Y2Sc2AlN5 in R3m, No. 160, uniaxial strain ∥ [1-100]: -1%; CAM-B3LYP+SOC; calculated band gap: 3.93 eV
La2Y3Ta2O12 in C2/m; HISS+SOC (remark: doubtful: a missing or small moment may come from starting with too little spin, or none); calculated band gap: 0.00 eV
hcp cobalt in P63/mmc, No. 194, uniaxially strained by +2% along [1-100], zero transverse strain; mBEEF; calculated band gap: 0.00 eV [experimental value: unstrained Co (P63/mmc): band gap 0 eV (a metal, no gap)]
Ni2CuAl3 in P2/m, No. 10; hybrid DFT (HSE06); calculated band gap: 0.00 eV